Computed values

Within r2SCAN, As2 Ge1 Zn1 (Ama2) is found to have a cell volume per atom of 22.7 Å³ per atom. When As2 Ge1 Zn1 (I-42d) is measured, the volume is 22.40 Å³/atom (diffraction).
The (10-10) surface of Ra2SrPo3 (P-3m1) (13.1 Å film) was studied in TM (remark: doubtful: the cell's symmetry or starting geometry may have kept it from a lower structure), where its conduction band minimum below the vacuum level equals 3.09 eV.